Calculated properties

## ordered Sn₀.₅Ge₀.₅O₂ in No. 65, +3% equibiaxial strain in (010)
rigid-ion Morse (force field) results
atomic volume: 11.2 Å³ per atom

## TlGaTi₂S₆ in No. 25, -1.5% uniaxial deformation along [100]
DFT-PBEsol results
atomic volume: 23.1 Å³ per atom

## NbO₂ in No. 141, -1.5% equibiaxial strain in (110)
PET-OMAD-S (machine-learned potential) results
atomic volume: 11.5 Å³ per atom
lab value: unstrained NbO2 (I41/a): volume = 11.71 Å³/atom (diffraction)

## MgCd₂O₃ in No. 156
DFT-PBE results
atomic volume: 15.3 Å³ per atom

## PdNi₃Si₄ in No. 6, +2.4% uniaxial deformation along [001]
DFT-PBEsol results
atomic volume: 12.6 Å³ per atom

## Fe₅Co₃ in No. 12
MACE-MPA-0 (machine-learned potential) results
atomic volume: 11.7 Å³ per atom

## GaAl₂P₃ in No. 156, -1.6% equibiaxial strain in (0001)
PET-OMat-S+D3(BJ) (machine-learned potential) results
atomic volume: 19.8 Å³ per atom

## CuPt-type In₀.₅Ga₀.₅P, at a pressure of 4.5 GPa
GFN1-xTB (tight binding) results
atomic volume: 22.8 Å³ per atom

## wurtzite ZnSe in P63mc, +1.6% uniaxial strain along [0001]
MACE-MPA-0 (machine-learned potential) results
atomic volume: 24.0 Å³ per atom
lab value: unstrained ZnSe (P63mc): volume = 22.39 Å³/atom (diffraction)

## LiBS₂ in No. 160, at a pressure of 2 GPa
PW91 results
atomic volume: 14.9 Å³ per atom

## Ge₂InSbTe₅ in No. 164, +1.6% equibiaxial strain in (0001)
rev-vdW-DF2 results
atomic volume: 30.3 Å³ per atom

## NiAl₃ in No. 166, -0.75% uniaxial deformation along [0001]
DFT-PBE results
atomic volume: 14.5 Å³ per atom

## B2 RuAl, +1.2% uniaxial deformation along [110]
PET-MAD-S 1.6 (machine-learned potential) results
atomic volume: 13.3 Å³ per atom
lab value: unstrained RuAl (Pm-3m): volume = 13.39 Å³/atom (diffraction)

## Pb2ZrNbO6 in P4/mmm
DFT-PBE results
atomic volume: 14.2 Å³ per atom

## ordered W₀.₇₅Mo₀.₂₅S₂ in No. 25
PBE+D3(BJ) results
atomic volume: 17.4 Å³ per atom

## CsYF₄ in No. 166
PET-MAD-S 1.6+D3(BJ) (machine-learned potential) results
atomic volume: 18.2 Å³ per atom

## Cd₃Se₂Te in No. 156, +2% equibiaxial strain in (0001)
DFT (LDA) results
atomic volume: 30.1 Å³ per atom

## In8Te3Se3S2 in P3m1, +2.4% uniaxial strain along [1-100]
PBE+D3(BJ) results
atomic volume: 31.2 Å³ per atom

## Ba₃Ti₂SnO₉ in No. 123, at a pressure of 12 GPa
rigid-ion Morse (force field) results
atomic volume: 12.4 Å³ per atom

## HfMo5CN5 in P3m1, -1.5% biaxial strain in the (11-20) plane
DFT-r2SCAN results
atomic volume: 10.2 Å³ per atom

## HfSiC2 in P63mc
DFT-r2SCAN results
atomic volume: 13.2 Å³ per atom

## MnCoPdNi in No. 25
DFT-PBE results
atomic volume: 12.8 Å³ per atom

## CdPbAs₂ in No. 39
DFT-PBEsol results
atomic volume: 29.6 Å³ per atom

## GaInN2 in P3m1
DFT-PBEsol results
atomic volume: 13.4 Å³ per atom

## FeCoPt in No. 156
PET-OMat-S (machine-learned potential) results
atomic volume: 13.1 Å³ per atom

## FeRu in No. 227
PET-OMat-S (machine-learned potential) results
remark: not the ground state
atomic volume: 12.9 Å³ per atom

## GeSc₂S₄ in No. 119
DFT-PBEsol results
atomic volume: 19.9 Å³ per atom

## Ga3NAs2 in I-4m2
DFT-r2SCAN results
atomic volume: 18.4 Å³ per atom

## WC-type HfN
PET-OMAD-S (machine-learned potential) results
atomic volume: 11.7 Å³ per atom
lab value: HfN (Fm-3m): volume = 11.53 Å³/atom (diffraction)

## LiBeP in No. 129, +0.5% equibiaxial strain in (001)
PET-OMAD-S (machine-learned potential) results
atomic volume: 12.9 Å³ per atom
lab value: unstrained LiBeP (P4/nmm): volume = 13.15 Å³/atom (diffraction)

## Cr2SO6 in P42/mnm
PBE+U results
atomic volume: 9.3 Å³ per atom

## cuprite Cu₂O
PET-MAD-S 1.6 (machine-learned potential) results
atomic volume: 12.7 Å³ per atom
lab value: volume = 12.96 Å³/atom (diffraction)